{"formula": "orthorhombic As2Ni3O8 (130)", "xc": "r2SCAN+U", "surface energy [J/m²]": 1.19}
{"formula": "monoclinic O8Ru3Sr2", "sg": "No. 12", "xc": "r2SCAN meta-GGA", "remark": "with a line 88% as strong at 500 cm⁻¹", "frequency of the strongest infrared line [cm⁻¹]": 470}
{"formula": "orthorhombic GeTe2Y3 (105)", "sg": "No. 71", "xc": "r2SCAN+rVV10", "work function [eV]": 3.25}
{"formula": "SbSe4I", "sg": "C2/m", "xc": "vdW-DF-cx", "formation energy [eV per atom]": 0.13}
{"formula": "monoclinic AgCuHgS4Si", "sg": "No. 7", "case": "temperature: 300", "xc": "r2SCAN+rVV10", "lattice thermal conductivity in its best direction at 300 K by the Boltzmann equation in r2SCAN [W/(m K)]": 0.64, "mean lattice thermal conductivity with one isotope of each element at 300 K by the Boltzmann equation in r2SCAN [W/(m K)]": 0.60, "share of the heat-carrying phonons' scattering that is by four-phonon collisions at 300 K by the Boltzmann equation in r2SCAN [%]": 30.2, "free path beyond which half of the heat is carried at 300 K by the Boltzmann equation in r2SCAN [nm]": 29.7, "lattice thermal conductivity along a at 300 K by the Boltzmann equation in r2SCAN [W/(m K)]": 0.59, "lattice thermal conductivity along b at 300 K by the Boltzmann equation in r2SCAN [W/(m K)]": 0.59}
{"formula": "trigonal Al3Mn4Ti2", "sg": "No. 164", "xc": "r2SCAN meta-GGA", "shear modulus [GPa]": 67, "Young's modulus [GPa]": 162}
{"formula": "proustite Ag3AsS3", "experiment": "smallest direct gap 2.17 eV (optical absorption), band gap 1.85 eV (proustite, powder, diffuse reflectance spectroscopy), density 5.57 g/cm³ (proustite, 298 K)", "xc": "HSE06 hybrid DFT", "theoretical least direct gap [eV]": 2.59, "theoretical band gap with spin-orbit coupling [eV]": 2.07, "density [g/cm³]": 5.17, "energy above competing phases [meV/atom]": 9}
{"formula": "trigonal AlGeTe3", "sg": "No. 162", "xc": "r2SCAN+D4", "density [g/cm³]": 5.32, "energy above competing phases [meV/atom]": -1}